Q: What does HSE give for a GdVO3(001) slab in Pnma, #62 (10.5 Å thick film) (remark: not the ground state; doubtful)?
A: The E_vac − E_CBM is 2.19 eV.

Q: What does r²SCAN give for BaTaO3 in Pm-3m, #221?
A: The Poisson's ratio (Voigt–Reuss–Hill average) is 0.282, the longitudinal sound velocity vl (polycrystalline) is 6.087 km/s, the transverse elastic wave velocity in the polycrystal is 3.352 km/s and the Debye characteristic temperature from elastic data is 464.9 K.

Task: estimate the PET-MAD-S 1.6 (machine-learned potential) result for Ti_Zr in ordered Hf0.5Zr0.5Ir3 in P4/mmm, #123 (1 out of 4).
Answer: substitutional energy 0.16 eV

Q: What does HSE give for a monoclinic tungsten diphosphide(010) slab (4.7 Å thick film)?
A: The computed bandgap energy is 0.00 eV.
Experimentally, bulk WP2 (Cmc21) has a band gap of 0 eV (a metal, no gap).

Task: estimate the HSE06+D3(BJ) result for a nanosheet of β-technetium trichloride (1 monolayer).
Answer: ionization potential (IP) 6.54 eV

Task: estimate the HSE result for Al substituting for Zn (next to 2 Ag, 2 Ti and 8 Zn) in TiAgZn6 in P4/mmm (1 in 24).
Answer: substitutional energy -0.08 eV

Task: estimate the HISS result for an In2GaPSb2(100) slab in I-4m2, #119 (8.7 Å thick film).
Answer: ionization potential (IP) 5.14 eV

Task: estimate the HSE result for W_Ti in TiRh2Sn in I4/mmm, #139 (1 out of 8).
Answer: substitutional energy 3.17 eV

Task: estimate the optPBE-vdW result for Ru6RhAl7 in P4/mmm, #123.
Answer: N(E) within ~0.4 eV of EF 0.718 states/eV per atom

Task: estimate the HSE result for a sheet of W2Mo3S9Se (remark: doubtful).
Answer: ionization potential (IP) 6.09 eV

Q: What does GGA-PBEsol give for Zn_As in La2Pt3As in Fmmm, #69 (1 out of 6)?
A: The substitutional energy is 1.51 eV.

Task: estimate the LDA+U result for Mn substituting for Zn in Cu6ZnO8 in Fm-3m (1 in 4) (remark: doubtful: the cells may be in different spin or electronic states, so their differences needn't come from the stated change).
Answer: N(E) within ~0.4 eV of EF 0.370 states/eV per atom

Task: estimate the r²SCAN result for NaLiCaBr4 in Cm, #8.
Answer: V/N 29.0 A^3/atom

Q: What does PET-MAD-S 1.6 (machine-learned potential) give for NbPt7 in Fmmm, #69?
A: The V/N is 15.5 A^3/atom.

Q: What does HSE give for Sb_S (next to 1 Cu and 1 S) in CsCuS4 in P2_12_12_1, #19 (1 out of 32) (remark: doubtful)?
A: The computed widest gap in the density of states around EF is 1.422 eV.

Task: estimate the r²SCAN result for a (010) film of MgOsO4 (about 13 Å thick ({110} on the underlying tetragonal axes), with Se for the outermost O).
Answer: N(E) within ~0.2 eV of EF 0.231 states/eV per atom and spin polarization near EF 50.22 %

Task: estimate the r²SCAN result for Ga substituting for Al in CaCu2Al2 in I4/mmm (1 in 10).
Answer: length of lattice vector a 4.075 Å, c lattice constant 10.63 Å, average distance from the dopant site to its 4 nearest neighbors 2.486 Å and per-atom volume change ΔV/V0 -0.180 %

Q: What does BEEF-vdW give for Ba3In2Ge2 in Immm, #71?
A: The computed bandgap energy is 0.00 eV.

Q: What does r²SCAN give for a ScPtSn(110) slab in F-43m, #216 (4.5 Å thick film)?
A: The mean NN distance is 2.586 Å, the z_max − z_min of the slab's atomic positions is 2.476 Å and the separation of the closest pair of atoms is 2.515 Å.

Task: estimate the r²SCAN result for an ordered Mg0.5Zn0.5O(001) slab in I4_1/amd, #141 (6.4 Å thick film).
Answer: computed direct band gap 3.382 eV
Experimentally, Mg0.5Zn0.5O (alloy, P63mc) has a band gap of 4.5 eV (film).

Q: What does r2SCAN+rVV10 give for a nanosheet of HfSeH2 in R-3m, #166 (1 monolayer)?
A: The direction-averaged hole mass mh (harmonic mean) is 0.466 m_0.

Q: What does HSE give for Ru_Rh in PdRh2Se4 in Fd-3m, #227 (12.5% Ru substitution)?
A: The N(E) within ~0.4 eV of EF is 0.404 states/eV per atom.

Task: estimate the r²SCAN result for a film with its surfaces parallel to the (100) planes of SrPd2Sb2 (approx. thickness 14 Å, Cu instead of the outermost Pd).
Answer: WF 4.00 eV

Task: estimate the MS1 result for V13W3 in Amm2, #38.
Answer: N(E) within ~0.4 eV of EF 1.412 states/eV per atom